gamma-magnesium orthogermanate, +2% biaxial strain parallel to (001), zero out-of-plane strain
functional: PET-OMat-S (machine-learned potential)
energy relative to the unstrained structure: 8.750 meV per atom
average in-plane stress (tensile positive): 6.429 GPa

TaVNi6 (Cmmm)
functional: SCAN+rVV10
ΔHf: -0.3 eV atom⁻¹

orthorhombic SiS2 (Ibam), -0.5% uniaxial strain along [100]
functional: rev-vdW-DF2
average volume per atom: 24 A^3/atom
expt.: unstrained SiS2 (Ibam): volume = 24.65 Å³/atom (diffraction)

Sc2NS (R-3m)
functional: r2SCAN
e-ph resistivity at room temperature (I ∥ ab): 22.01 uOhm cm
ρph(300 K) along c: 39.66 uOhm cm
total EPC strength λ: 0.432
electron MFP at room temperature: 5.925 nm

Ca2BiBr (R-3m), uniaxial strain ε = -1% along [0001]
functional: PBEsol
average volume per atom: 31 A^3/atom

Ca3Ag2Zn (Cmmm)
functional: HSE06
DOS within ~0.2 eV of EF: 0.674 states/eV per atom

InGa3N4 (P3m1)
functional: PBEsol
calculated energy band gap: 0.7 eV
expt.: In0.25Ga0.75N (alloy, wurtzite, P63mc): band gap = 2.71 eV (film, spectroscopic ellipsometry)

Cd2GeSiN4 (I-4)
functional: GW (G0W0 from r2SCAN)
calculated energy band gap: 2.6 eV

metacinnabar (mercury(II) sulfide), under biaxial strain of +2% in the (001) plane
functional: r2SCAN
remark: without LO-TO splitting
highest Γ-point phonon frequency: 160 cm⁻¹
expt.: HgS (F-43m): highest zone-centre phonon = 177 cm⁻¹ (film, optical spectra)

CsSnSbBr6 (P312)
functional: r2SCAN
ΔHf: -1.2 eV atom⁻¹

elpasolite Na2LiAlH6
functional: r2SCAN+D3(BJ)-ATM
total (electronic + ionic) dielectric constant: 11

Ti2CuAl5 (Cmmm)
functional: PET-MAD-S 1.6 (machine-learned potential)
K0: 102 GPa

KRbSrCd2S4 (Cm)
functional: PBEsol
ΔHf: -1.2 eV atom⁻¹

Al5P2As2Sb (Imm2)
functional: r2SCAN
electron effective mass m*: 0.33 mₑ

Zr5Al (Cmmm)
functional: PBEsol
remark: doubtful: the average over energy may be far from the value at the Fermi level itself, and can even change the other way
DOS within ~0.2 eV of EF: 1.080 states/eV per atom

ScPdAg (Cmcm), +3% [010]/[100] shear strain
functional: r2SCAN
remark: without LO-TO splitting
highest Γ-point phonon frequency: 241 cm⁻¹

Sc2InY2N5 (I4mm)
functional: PET-OMAD-S (machine-learned potential)
average volume per atom: 13 A^3/atom

LiIBr2 (P63/mmc)
functional: r2SCAN
hole effective mass mh* harmonically averaged over directions: 1.157 mₑ

quartz (silicon(IV) oxide) (P3221)
functional: G0W0+BSE
lowest direct exciton binding energy: 1.229 eV
RI at 589 nm (incl. excitons): 1.569
expt.: exciton binding energy = 0.6 eV (α-quartz, single crystal, approximate, absorption edge minus first exciton peak), refractive index = 1.54 (quartz, natural)

PtPdCu6 (P4/mmm)
functional: HSE06
average volume per atom: 13 A^3/atom

YbNi4Cd (F-43m), under biaxial strain of -3% in the (111) plane
functional: AM05
DOS within ~0.2 eV of EF: 2.042 states/eV per atom

Gd3RbK2S6 (C2/m)
functional: PBEsol
hole effective mass mh* harmonically averaged over directions: 0.489 mₑ
shear modulus (VRH average): 27.70 GPa
Hill-averaged Young's modulus: 68.93 GPa
largest on-site spin moment: 6.926 μ_B
Poisson's ratio νH in the Hill approximation: 0.244
speed of sound (longitudinal, polycrystalline): 4.319 km/s

V3Al (P4/mmm)
functional: HSE06
DOS within ~0.2 eV of EF: 0.549 states/eV per atom
mean magnitude of the group velocity on the Fermi surface: 3.305 10⁵ m/s

Y4O4I3Br (Cm)
functional: HSE06+D3(BJ)
average volume per atom: 24 A^3/atom